Computed values

At the HSE level, ordered Ga₀.₅Al₀.₅As (C2/m, #12) (in the GaAlP₂ lattice) shows a calculated smallest direct gap of 1.019 eV.

At the GGA-PBEsol level, YSc₄InN₆ (P3m1, #156) shows a calculated smallest direct gap of 1.067 eV.

At the PBE0 level, PbHfO₃ (lead hafnate) (Ima2, #46) shows a calculated smallest direct gap of 4.098 eV. Experimentally, PbHfO3 (perovskite, Pbam) has a band gap of 3.4 eV (optical measurement).

According to rVV10, C₄H₁₀O (P1, #1) has a calculated smallest direct gap of 5.683 eV.